Calculations on rhombohedral Mg2Hg2S3Se [R3m, no. 160] with PBEsol+D3 yield a conduction-band effective mass of 0.09 mₑ.
Calculations on monoclinic Co3Ir2Si5 (cobalt iridium silicide) [C2/m, no. 12] with r²SCAN yield a smallest first-neighbour distance of iridium of 2.376 Å and a maximum distance from Ir to its first-shell neighbors of 2.825 Å.
With HSE06, we obtain for AgBiSb2Te4 [Cmmm] (remark: doubtful: it includes the strain energy of another functional's geometry) an energy per atom referenced to the I4/mmm atomic arrangement of -11.96 meV/atom.
Calculations on orthorhombic WSiO4 [Pmmm, no. 47] (ordering with Pmm2 symmetry, 50% of pairs unlike) with vdW-DF (remark: doubtful: it includes the strain energy of another functional's geometry) yield a heat of formation of -2.14 eV/atom.
Calculations on monoclinic intermetallic Ca2Pd6Ga [C2/m, no. 12] (-2% uniaxial deformation along [100]) with r2SCAN+rVV10 yield a calculated energy gap of 0.00 eV.
Calculations on tetragonal W2NbGe2 (tungsten niobium germanide) [P4/mbm, no. 127] with revTPSS (remark: doubtful: it includes the strain energy of another functional's geometry) yield a heat of formation of 0.05 eV/atom.
With PBEsol+DMFT, we obtain for cubic Fe3Ge (iron germanide) [Fm-3m, no. 225] (biaxially strained by +1% in the (110) plane) a largest screened d-shell local moment in the paramagnetic phase of 2.348 μ_B and a maximum equal-time d-shell moment of 2.605 μ_B.
With PBEsol+D3(BJ), we obtain for B2 LuZn an atomic volume of 19.3 Å3/atom. When LuZn (Pm-3m) is measured, the volume is 21.27 Å³/atom (diffraction).
With LAK, we obtain for Ti6In2C [Fm-3m] a DOS within ~0.2 eV of EF of 0.632 states/eV per atom, a spin polarization near the Fermi level of -21.73 % and a largest local magnetic moment (spin contribution) of 0.799 μ_B.
With PBEsol, we obtain for tetragonal Fe2NiB (iron nickel boride) [I-4, no. 82] (-0.5% uniaxial deformation along [001]) a DOS within ~0.4 eV of EF of 0.938 states/eV per atom, a spin polarization near the Fermi level of -15.79 %, a largest local magnetic moment (spin contribution) of 1.854 μ_B, an energy difference ΔE with respect to the unstrained lattice of 0.234 meV/atom and a uniaxial stress (tension positive) of -1.818 GPa.
Calculations on tetragonal CaIn2Te4 (calcium indium telluride) [I422, no. 97] (biaxially strained by -3% in the (001) plane) with PBEsol yield a hole effective mass (harmonic mean over directions) of 0.379 mₑ, an energy difference ΔE with respect to the unstrained lattice of 12.05 meV/atom and an average in-plane stress (tensile positive) of -1.974 GPa.
Calculations on tetragonal intermetallic NiAu2 [I4/mmm, no. 139] with PBEsol (remark: doubtful: it relaxed to a cell whose proportions differ from the given one's by over 8%) yield a DOS within ~0.4 eV of EF of 1.153 states/eV per atom.
With PBEsol, we obtain for cubic intermetallic Ru6CoCu [Pm-3, no. 200] (remark: doubtful: two programs disagree under PBEsol) an extinction coefficient at 589 nm of 4.640.
With PBEsol, we obtain for TaMo3 [Immm] a heat of formation of -0.12 eV/atom.
With PBEsol+D3(BJ), we obtain for monoclinic SiF4 [C2/c, no. 15] a conduction-band effective mass of 0.63 mₑ.
With r²SCAN, we obtain for trigonal HgGeTeO6 [P312, no. 149] a hole effective mass (harmonic mean over directions) of 0.937 mₑ, a polycrystalline shear modulus in the Voigt-Reuss-Hill approximation of 40.40 GPa, a Young's modulus (Voigt–Reuss–Hill average) of 110.1 GPa, a C11 of 285.6 GPa, a C12 of 146.9 GPa and a C13 of 76.07 GPa.
Calculations on VWB4 [Pmma] with HSE06 yield a DOS within ~0.4 eV of EF of 0.318 states/eV per atom, a polycrystalline shear modulus in the Voigt-Reuss-Hill approximation of 197.3 GPa, a Young's modulus (Voigt–Reuss–Hill average) of 494.1 GPa, an isotropic Poisson ratio (VRH) of 0.252, an isotropic aggregate VP of 7.957 km s⁻¹ and a transverse sound velocity vt of the polycrystalline aggregate of 4.580 km s⁻¹.
With BEEF-vdW, we obtain for tetragonal CaNi2AlSi (calcium nickel aluminum silicide) [I-4m2, no. 119] an atomic volume of 16.2 Å3/atom.
With PET-OMAD-S (machine-learned potential), we obtain for rhombohedral Zr5Si4 (zirconium silicide) [R-3m, no. 166] (+2.25% biaxial strain in (0001), no Poisson relaxation) an energy difference ΔE with respect to the unstrained lattice of 14.34 meV/atom and an average in-plane stress (tensile positive) of 5.093 GPa.
Calculations on orthorhombic intermetallic Fe3Ir2PdNi6 [Pmm2, no. 25] (lattice fixed to that of Fe3Co2PdNi6) with PBEsol yield a mean nearest-neighbour (NN) spacing of 2.459 Å and an average of the 12 shortest interatomic distances from the Ir site of 2.521 Å.
With LDA, we obtain for rock-salt YN (+1.5% [001] uniaxial strain, lateral dimensions fixed) (remark: doubtful: the gap is so narrow that the bands may be crossed or inverted) a calculated smallest valence-to-conduction band gap at the same k-point of 0.477 eV. As measured, unstrained YN (Fm-3m) has a smallest direct gap of 1.45 eV (powder, optical absorption edge).
With HSE06, we obtain for tetragonal intermetallic NbTa2Fe3 [P4/mmm, no. 123] a DOS within ~0.2 eV of EF of 0.517 states/eV per atom, a spin polarization near the Fermi level of 31.35 % and a largest local magnetic moment (spin contribution) of 2.706 μ_B.
With HSE06, we obtain for orthorhombic intermetallic Sc3Pb7 [Cmmm, no. 65] an atomic volume of 26.4 Å3/atom.
Calculations on 4H-GeC with GW (G₀W₀@PBEsol) yield a calculated energy gap of 2.82 eV.
Calculations on SrCuSeF [P4/nmm] (+1.5% biaxial strain in the (001) plane) with PBEsol+D3(BJ) yield a photon energy at which the absorption coefficient reaches 10 μm⁻¹ of 2.549 eV, a reflectance (589 nm) of 24.90 %, a refractive index at 589 nm of 2.979, an extinction coefficient at 589 nm of 0.185, a refractive index at 193 nm of 2.735 and an extinction coefficient at 193 nm of 1.895.
With r²SCAN, we obtain for triclinic KRbSe2O8F2 [P1, no. 1] (biaxially strained by -3% in the (010) plane) an energy difference ΔE with respect to the unstrained lattice of 5.076 meV/atom and an average in-plane stress (tensile positive) of -1.449 GPa.
Calculations on trigonal Cd2Hg2SeTe3 [P3m1, no. 156] with Stillinger-Weber (force field) yield a wavenumber of the lowest-lying optical phonon at the Brillouin zone centre (negative if imaginary) of 31.44 cm-1.
With SevenNet-l3i5 (machine-learned potential), we obtain for Y4CPb2 [I4/mmm] a C44 of 4.48 GPa, an isotropic Poisson ratio (VRH) of 0.374, an isotropic aggregate VP of 3.561 km s⁻¹, a transverse sound velocity vt of the polycrystalline aggregate of 1.600 km s⁻¹ and an elastic Debye temperature θD of 179.8 K.
With r²SCAN, we obtain for trigonal Mg2SiSe4 [P-3m1, no. 164] a photon energy at which the absorption coefficient reaches 10 μm⁻¹ of 3.663 eV, a reflectance (589 nm) of 20.14 %, a refractive index at 589 nm of 2.626, an extinction coefficient at 589 nm of 0.063, a refractive index at 193 nm of 2.737 and an extinction coefficient at 193 nm of 1.607.
With PBEsol, we obtain for Au2AgSn [R3m] (on the lattice of Au2CuSn) a DOS within ~0.2 eV of EF of 0.297 states/eV per atom and a mean carrier speed at the Fermi energy of 10.96 10⁵ m/s.
Calculations on monoclinic C2H3N [P2_1/c, no. 14] (pressurized to 6 GPa) with LDA yield a wavenumber of the lowest-lying optical phonon at the Brillouin zone centre (negative if imaginary) of 117.4 cm-1.
Calculations on CoPt2Pd [P4/mmm] (spins parallel) with OFR2 yield a largest local magnetic moment (spin contribution) of 2.025 μ_B.